Within PBEsol on HSE06 bands + spin-orbit coupling, cubic boron arsenide in F-43m (+0.8% strain applied along the [001] axis) is found to have a spherically averaged electron mobility μn (300 K) of 1588 cm² V⁻¹ s⁻¹, a μe along the stress axis at 300 K of 2200 cm² V⁻¹ s⁻¹, an average electron mobility perpendicular to the stress at 300 K of 1282 cm² V⁻¹ s⁻¹, a hole mobility at 300 K averaged over x, y and z of 3088 cm² V⁻¹ s⁻¹, a μh along the stress axis at 300 K of 3162 cm² V⁻¹ s⁻¹ and a 300 K mobility of holes averaged over directions perpendicular to the stress of 3051 cm² V⁻¹ s⁻¹.
GaBP2 in P-4m2 (biaxially strained by +3% in the (001) plane) was studied in PBEsol on HSE06 bands + spin-orbit coupling (remark: doubtful), where its spherically averaged electron mobility μn (300 K) equals 326.4 cm² V⁻¹ s⁻¹, its electron mobility at 300 K averaged over directions in the strained plane equals 452.8 cm² V⁻¹ s⁻¹, its out-of-plane electron mobility at 300 K under in-plane strain equals 73.73 cm² V⁻¹ s⁻¹ and its μh (300 K, perpendicular to the strained plane) equals 614.5 cm² V⁻¹ s⁻¹.
Within PBEsol on HSE06 bands + spin-orbit coupling, wurtzite ZnS in P63mc (-1% biaxial strain in the (11-20) plane) is found to have a spherically averaged electron mobility μn (300 K) of 463.9 cm² V⁻¹ s⁻¹, an electron mobility at 300 K averaged over directions in the strained plane of 461.4 cm² V⁻¹ s⁻¹, an out-of-plane electron mobility at 300 K under in-plane strain of 468.8 cm² V⁻¹ s⁻¹, a hole mobility at 300 K averaged over x, y and z of 53.57 cm² V⁻¹ s⁻¹, an average hole drift mobility in the plane of strain at 300 K of 61.57 cm² V⁻¹ s⁻¹ and a μh (300 K, perpendicular to the strained plane) of 37.56 cm² V⁻¹ s⁻¹. As measured, unstrained ZnS (F-43m) has an electron mobility of 110 cm²/(V s) (295 K). As measured, unstrained ZnS (phase not stated) has a hole mobility of 10 cm²/(V s) (300 K, high-purity).
B2AsSb in R3m was studied in PBEsol on HSE06 bands + spin-orbit coupling, where its spherically averaged electron mobility μn (300 K) equals 681.6 cm² V⁻¹ s⁻¹, its μe in the basal plane at 300 K equals 685.2 cm² V⁻¹ s⁻¹, its electron mobility μe in the c direction at 300 K equals 674.3 cm² V⁻¹ s⁻¹, its μe along the stress axis at 300 K equals 674.3 cm² V⁻¹ s⁻¹, its average electron mobility perpendicular to the stress at 300 K equals 685.2 cm² V⁻¹ s⁻¹ and its hole mobility at 300 K averaged over x, y and z equals 3130 cm² V⁻¹ s⁻¹.
Within PBEsol on HSE06 bands + spin-orbit coupling, CuAu-ordered Ga2PAs (biaxially strained by -3% in the (001) plane) is found to have a spherically averaged electron mobility μn (300 K) of 415.4 cm² V⁻¹ s⁻¹, an electron mobility at 300 K averaged over directions in the strained plane of 314.0 cm² V⁻¹ s⁻¹, an out-of-plane electron mobility at 300 K under in-plane strain of 618.1 cm² V⁻¹ s⁻¹, a hole mobility at 300 K averaged over x, y and z of 616.8 cm² V⁻¹ s⁻¹, an average hole drift mobility in the plane of strain at 300 K of 664.9 cm² V⁻¹ s⁻¹ and a μh (300 K, perpendicular to the strained plane) of 520.8 cm² V⁻¹ s⁻¹. As measured, GaP0.5As0.5 (alloy, F-43m) has an electron mobility of 250 cm²/(V s) (single crystal, film, 1.5e+17 carriers per cm³, 300 K, epitaxial, n-type, Se, Te or Sn doped).
Within PBEsol on HSE06 bands + spin-orbit coupling, ScAl2GaN4 in R-3m is found to have a spherically averaged electron mobility μn (300 K) of 200.4 cm² V⁻¹ s⁻¹, a μe in the basal plane at 300 K of 216.2 cm² V⁻¹ s⁻¹, an electron mobility μe in the c direction at 300 K of 168.7 cm² V⁻¹ s⁻¹, a hole mobility at 300 K averaged over x, y and z of 100.5 cm² V⁻¹ s⁻¹, a μh in the basal plane at 300 K of 34.01 cm² V⁻¹ s⁻¹ and a hole mobility along the c axis at 300 K of 233.4 cm² V⁻¹ s⁻¹.
GaAl3N4 in P-4m2 (+2% uniaxial strain along [001]) was studied in PBEsol on HSE06 bands + spin-orbit coupling, where its spherically averaged electron mobility μn (300 K) equals 550.1 cm² V⁻¹ s⁻¹, its μe along the stress axis at 300 K equals 648.2 cm² V⁻¹ s⁻¹, its average electron mobility perpendicular to the stress at 300 K equals 501.1 cm² V⁻¹ s⁻¹, its hole mobility at 300 K averaged over x, y and z equals 36.83 cm² V⁻¹ s⁻¹, its μh along the stress axis at 300 K equals 22.38 cm² V⁻¹ s⁻¹ and its 300 K mobility of holes averaged over directions perpendicular to the stress equals 44.06 cm² V⁻¹ s⁻¹. In experiments on Al0.75Ga0.25N (alloy, P63mc), the electron mobility is 24 cm²/(V s) (film, 7.3e+18 carriers per cm³, n-type, Si-doped).
BeZnS2 in P-4m2 was studied in PBEsol on HSE06 bands + spin-orbit coupling (remark: doubtful), where its spherically averaged electron mobility μn (300 K) equals 150.9 cm² V⁻¹ s⁻¹, its μe in the basal plane at 300 K equals 120.5 cm² V⁻¹ s⁻¹, its electron mobility μe in the c direction at 300 K equals 211.8 cm² V⁻¹ s⁻¹, its μe along the stress axis at 300 K equals 211.7 cm² V⁻¹ s⁻¹, its average electron mobility perpendicular to the stress at 300 K equals 120.5 cm² V⁻¹ s⁻¹ and its hole mobility at 300 K averaged over x, y and z equals 87.47 cm² V⁻¹ s⁻¹.
Within PBEsol on HSE06 bands + spin-orbit coupling, rock salt strontium telluride (biaxially strained by +1.2% in the (110) plane) is found to have a spherically averaged electron mobility μn (300 K) of 67.11 cm² V⁻¹ s⁻¹, an electron mobility at 300 K averaged over directions in the strained plane of 67.05 cm² V⁻¹ s⁻¹, an out-of-plane electron mobility at 300 K under in-plane strain of 67.22 cm² V⁻¹ s⁻¹, a hole mobility at 300 K averaged over x, y and z of 53.52 cm² V⁻¹ s⁻¹, an average hole drift mobility in the plane of strain at 300 K of 47.01 cm² V⁻¹ s⁻¹ and a μh (300 K, perpendicular to the strained plane) of 66.56 cm² V⁻¹ s⁻¹.
Within PBEsol on HSE06 bands + spin-orbit coupling, AlBN2 in Pm (+3.6% shear, axes [010] and [100]) is found to have a spherically averaged electron mobility μn (300 K) of 141.3 cm² V⁻¹ s⁻¹.
B4 zinc oxide was studied in PBEsol on HSE06 bands + spin-orbit coupling, where its spherically averaged electron mobility μn (300 K) equals 312.7 cm² V⁻¹ s⁻¹, its μe in the basal plane at 300 K equals 336.4 cm² V⁻¹ s⁻¹, its electron mobility μe in the c direction at 300 K equals 265.4 cm² V⁻¹ s⁻¹, its electron mobility at 300 K averaged over directions in the strained plane equals 336.4 cm² V⁻¹ s⁻¹ and its out-of-plane electron mobility at 300 K under in-plane strain equals 265.4 cm² V⁻¹ s⁻¹. Measurements on it find an electron mobility of 200 cm²/(V s) (adamantine, 300 K, Hall mobility), an electron mobility of 150 cm²/(V s) (hexagonal, single crystal, 9.3e+16 carriers per cm³, in the basal plane, Hall mobility, hydrothermal, n-type) and an electron mobility of 167 cm²/(V s) (hexagonal, single crystal, 9.3e+16 carriers per cm³, along c, Hall mobility, hydrothermal, n-type).
Within PBEsol on HSE06 bands + spin-orbit coupling, GaAlN2 in P4/mmm (biaxially strained by -1.2% in the (001) plane) is found to have a spherically averaged electron mobility μn (300 K) of 938.8 cm² V⁻¹ s⁻¹, an electron mobility at 300 K averaged over directions in the strained plane of 888.7 cm² V⁻¹ s⁻¹ and an out-of-plane electron mobility at 300 K under in-plane strain of 1039 cm² V⁻¹ s⁻¹. In the lab, Al0.5Ga0.5N (alloy, P63mc) shows an electron mobility of 74 cm²/(V s) (film, 4.4e+18 carriers per cm³, n-type, Si-In co-doped).
Within PBEsol on HSE06 bands + spin-orbit coupling, cubic boron nitride is found to have a spherically averaged electron mobility μn (300 K) of 1050 cm² V⁻¹ s⁻¹ and a hole mobility at 300 K averaged over x, y and z of 321.4 cm² V⁻¹ s⁻¹. Experiment gives BN (F-43m) an electron mobility of 200 cm²/(V s) (zincblende, n-type, highest achieved, donor density 6e16 cm-3) and a hole mobility of 500 cm²/(V s) (cubic, 300 K).
Within PBEsol on HSE06 bands + spin-orbit coupling, rutile tin dioxide in P42/mnm is found to have a spherically averaged electron mobility μn (300 K) of 347.0 cm² V⁻¹ s⁻¹, a μe in the basal plane at 300 K of 297.1 cm² V⁻¹ s⁻¹ and an electron mobility μe in the c direction at 300 K of 446.9 cm² V⁻¹ s⁻¹. Measurements on it find an electron mobility of 240 cm²/(V s) (rutile, highest reported, undoped), an electron mobility of 240 cm²/(V s) (rutile, single crystal, 300 K, Hall mobility) and an electron mobility of 260 cm²/(V s).
CsAu in Pm-3m (-1.2% biaxial strain in the (110) plane) was studied in PBEsol on HSE06 bands + spin-orbit coupling, where its spherically averaged electron mobility μn (300 K) equals 189.4 cm² V⁻¹ s⁻¹, its electron mobility at 300 K averaged over directions in the strained plane equals 190.6 cm² V⁻¹ s⁻¹, its out-of-plane electron mobility at 300 K under in-plane strain equals 187.1 cm² V⁻¹ s⁻¹, its hole mobility at 300 K averaged over x, y and z equals 460.3 cm² V⁻¹ s⁻¹, its average hole drift mobility in the plane of strain at 300 K equals 469.8 cm² V⁻¹ s⁻¹ and its μh (300 K, perpendicular to the strained plane) equals 441.3 cm² V⁻¹ s⁻¹.
Na2Te in Fm-3m was studied in PBEsol on HSE06 bands + spin-orbit coupling, where its spherically averaged electron mobility μn (300 K) equals 131.7 cm² V⁻¹ s⁻¹, its μe along the stress axis at 300 K equals 131.7 cm² V⁻¹ s⁻¹ and its average electron mobility perpendicular to the stress at 300 K equals 131.7 cm² V⁻¹ s⁻¹.
Within PBEsol on HSE06 bands + spin-orbit coupling, argutite (germanium dioxide) (biaxially strained by +1.5% in the (100) plane) is found to have a spherically averaged electron mobility μn (300 K) of 440.2 cm² V⁻¹ s⁻¹, an electron mobility at 300 K averaged over directions in the strained plane of 477.4 cm² V⁻¹ s⁻¹ and an out-of-plane electron mobility at 300 K under in-plane strain of 365.9 cm² V⁻¹ s⁻¹.
BAlP2 in P-4m2 was studied in PBEsol on HSE06 bands + spin-orbit coupling, where its spherically averaged electron mobility μn (300 K) equals 250.1 cm² V⁻¹ s⁻¹, its μe in the basal plane at 300 K equals 220.5 cm² V⁻¹ s⁻¹, its electron mobility μe in the c direction at 300 K equals 309.1 cm² V⁻¹ s⁻¹, its hole mobility at 300 K averaged over x, y and z equals 402.1 cm² V⁻¹ s⁻¹ and its μh in the basal plane at 300 K equals 406.4 cm² V⁻¹ s⁻¹.
sphalerite zinc selenide was studied in PBEsol on HSE06 bands + spin-orbit coupling, where its spherically averaged electron mobility μn (300 K) equals 793.5 cm² V⁻¹ s⁻¹, its electron mobility at 300 K averaged over directions in the strained plane equals 793.5 cm² V⁻¹ s⁻¹, its out-of-plane electron mobility at 300 K under in-plane strain equals 793.5 cm² V⁻¹ s⁻¹, its hole mobility at 300 K averaged over x, y and z equals 77.73 cm² V⁻¹ s⁻¹, its average hole drift mobility in the plane of strain at 300 K equals 77.73 cm² V⁻¹ s⁻¹ and its μh (300 K, perpendicular to the strained plane) equals 77.73 cm² V⁻¹ s⁻¹. In the lab, ZnSe (F-43m) shows an electron mobility of 0.053 m²/(V s), or 530 cm²/(V s) (300 K) and a hole mobility of 28 cm²/(V s) (298 K).
GaAl2BN4 in I-42m (biaxially strained by +0.8% in the (100) plane) was studied in PBEsol on HSE06 bands + spin-orbit coupling, where its spherically averaged electron mobility μn (300 K) equals 632.9 cm² V⁻¹ s⁻¹, its electron mobility at 300 K averaged over directions in the strained plane equals 575.0 cm² V⁻¹ s⁻¹, its out-of-plane electron mobility at 300 K under in-plane strain equals 748.5 cm² V⁻¹ s⁻¹, its hole mobility at 300 K averaged over x, y and z equals 71.55 cm² V⁻¹ s⁻¹, its average hole drift mobility in the plane of strain at 300 K equals 64.87 cm² V⁻¹ s⁻¹ and its μh (300 K, perpendicular to the strained plane) equals 84.91 cm² V⁻¹ s⁻¹.
Within PBEsol on HSE06 bands + spin-orbit coupling, HfSiC2 in P3m1 (biaxially strained by +1.6% in the (0001) plane) is found to have a spherically averaged electron mobility μn (300 K) of 504.8 cm² V⁻¹ s⁻¹, an electron mobility at 300 K averaged over directions in the strained plane of 702.9 cm² V⁻¹ s⁻¹ and an out-of-plane electron mobility at 300 K under in-plane strain of 108.8 cm² V⁻¹ s⁻¹.
Zn2STe in P3m1 was studied in PBEsol on HSE06 bands + spin-orbit coupling, where its spherically averaged electron mobility μn (300 K) equals 441.6 cm² V⁻¹ s⁻¹, its μe in the basal plane at 300 K equals 421.9 cm² V⁻¹ s⁻¹, its electron mobility μe in the c direction at 300 K equals 481.0 cm² V⁻¹ s⁻¹, its electron mobility at 300 K averaged over directions in the strained plane equals 421.9 cm² V⁻¹ s⁻¹, its out-of-plane electron mobility at 300 K under in-plane strain equals 481.0 cm² V⁻¹ s⁻¹ and its hole mobility at 300 K averaged over x, y and z equals 153.5 cm² V⁻¹ s⁻¹.
zinc blende cadmium telluride in F-43m (biaxially strained by -2.4% in the (001) plane) was studied in PBEsol on HSE06 bands + spin-orbit coupling, where its spherically averaged electron mobility μn (300 K) equals 1338 cm² V⁻¹ s⁻¹, its electron mobility at 300 K averaged over directions in the strained plane equals 1345 cm² V⁻¹ s⁻¹, its out-of-plane electron mobility at 300 K under in-plane strain equals 1324 cm² V⁻¹ s⁻¹, its hole mobility at 300 K averaged over x, y and z equals 180.2 cm² V⁻¹ s⁻¹, its average hole drift mobility in the plane of strain at 300 K equals 206.1 cm² V⁻¹ s⁻¹ and its μh (300 K, perpendicular to the strained plane) equals 128.6 cm² V⁻¹ s⁻¹. When unstrained CdTe (F-43m) is measured, the electron mobility is 1050 cm²/(V s) (300 K, low field) and the hole mobility is 100 cm²/(V s) (maximum value).
Sc2InAlN4 in R3m was studied in PBEsol on HSE06 bands + spin-orbit coupling, where its spherically averaged electron mobility μn (300 K) equals 226.8 cm² V⁻¹ s⁻¹, its μe in the basal plane at 300 K equals 253.5 cm² V⁻¹ s⁻¹, its electron mobility μe in the c direction at 300 K equals 173.3 cm² V⁻¹ s⁻¹, its hole mobility at 300 K averaged over x, y and z equals 111.8 cm² V⁻¹ s⁻¹, its μh in the basal plane at 300 K equals 68.72 cm² V⁻¹ s⁻¹ and its hole mobility along the c axis at 300 K equals 197.9 cm² V⁻¹ s⁻¹.
rock salt magnesium selenide in Fm-3m (under 4.5 GPa) was studied in PBEsol on HSE06 bands + spin-orbit coupling, where its spherically averaged electron mobility μn (300 K) equals 178.4 cm² V⁻¹ s⁻¹ and its hole mobility at 300 K averaged over x, y and z equals 32.83 cm² V⁻¹ s⁻¹.
zinc-blende GaSb in F-43m was studied in PBEsol on HSE06 bands + spin-orbit coupling, where its spherically averaged electron mobility μn (300 K) equals 34300 cm² V⁻¹ s⁻¹, its electron mobility at 300 K averaged over directions in the strained plane equals 34300 cm² V⁻¹ s⁻¹, its out-of-plane electron mobility at 300 K under in-plane strain equals 34300 cm² V⁻¹ s⁻¹, its hole mobility at 300 K averaged over x, y and z equals 934.8 cm² V⁻¹ s⁻¹, its average hole drift mobility in the plane of strain at 300 K equals 934.8 cm² V⁻¹ s⁻¹ and its μh (300 K, perpendicular to the strained plane) equals 934.8 cm² V⁻¹ s⁻¹. Experiment gives it an electron mobility of 0.5 m²/(V s) (zinc blende, 298 K) and a hole mobility of 1400 cm²/(V s) (cubic, 300 K).
InAlN2 in R-3m (biaxially strained by +2% in the (0001) plane) was studied in PBEsol on HSE06 bands + spin-orbit coupling, where its spherically averaged electron mobility μn (300 K) equals 1189 cm² V⁻¹ s⁻¹, its electron mobility at 300 K averaged over directions in the strained plane equals 1164 cm² V⁻¹ s⁻¹, its out-of-plane electron mobility at 300 K under in-plane strain equals 1239 cm² V⁻¹ s⁻¹, its hole mobility at 300 K averaged over x, y and z equals 61.46 cm² V⁻¹ s⁻¹, its average hole drift mobility in the plane of strain at 300 K equals 44.19 cm² V⁻¹ s⁻¹ and its μh (300 K, perpendicular to the strained plane) equals 96.01 cm² V⁻¹ s⁻¹.
ZnSiN2 in R3m (-1.5% biaxial strain in the (0001) plane) was studied in PBEsol on HSE06 bands + spin-orbit coupling, where its spherically averaged electron mobility μn (300 K) equals 472.1 cm² V⁻¹ s⁻¹, its electron mobility at 300 K averaged over directions in the strained plane equals 533.3 cm² V⁻¹ s⁻¹, its out-of-plane electron mobility at 300 K under in-plane strain equals 349.8 cm² V⁻¹ s⁻¹, its hole mobility at 300 K averaged over x, y and z equals 43.86 cm² V⁻¹ s⁻¹, its average hole drift mobility in the plane of strain at 300 K equals 61.29 cm² V⁻¹ s⁻¹ and its μh (300 K, perpendicular to the strained plane) equals 8.994 cm² V⁻¹ s⁻¹.
chalcopyrite-type LiPN2 (+2% strain applied along the [100] axis) was studied in PBEsol on HSE06 bands + spin-orbit coupling, where its spherically averaged electron mobility μn (300 K) equals 236.8 cm² V⁻¹ s⁻¹, its μe along the stress axis at 300 K equals 234.5 cm² V⁻¹ s⁻¹ and its average electron mobility perpendicular to the stress at 300 K equals 237.9 cm² V⁻¹ s⁻¹.
Within PBEsol on HSE06 bands + spin-orbit coupling, rock salt magnesium sulfide is found to have a spherically averaged electron mobility μn (300 K) of 139.8 cm² V⁻¹ s⁻¹.
Within PBEsol on HSE06 bands + spin-orbit coupling, B3 beryllium telluride (+1% strain applied along the [111] axis) is found to have a spherically averaged electron mobility μn (300 K) of 427.6 cm² V⁻¹ s⁻¹, a μe along the stress axis at 300 K of 460.2 cm² V⁻¹ s⁻¹, an average electron mobility perpendicular to the stress at 300 K of 411.3 cm² V⁻¹ s⁻¹, a hole mobility at 300 K averaged over x, y and z of 764.9 cm² V⁻¹ s⁻¹, a μh along the stress axis at 300 K of 388.8 cm² V⁻¹ s⁻¹ and a 300 K mobility of holes averaged over directions perpendicular to the stress of 952.9 cm² V⁻¹ s⁻¹. In experiments on unstrained BeTe (zincblende, F-43m), the hole mobility is 20 cm²/(V s) (298 K).
Within PBEsol on HSE06 bands + spin-orbit coupling, NaInSe2 in R-3m (biaxially strained by -2.4% in the (0001) plane) is found to have a spherically averaged electron mobility μn (300 K) of 91.95 cm² V⁻¹ s⁻¹, an electron mobility at 300 K averaged over directions in the strained plane of 99.17 cm² V⁻¹ s⁻¹, an out-of-plane electron mobility at 300 K under in-plane strain of 77.52 cm² V⁻¹ s⁻¹, a hole mobility at 300 K averaged over x, y and z of 15.91 cm² V⁻¹ s⁻¹, an average hole drift mobility in the plane of strain at 300 K of 22.22 cm² V⁻¹ s⁻¹ and a μh (300 K, perpendicular to the strained plane) of 3.272 cm² V⁻¹ s⁻¹.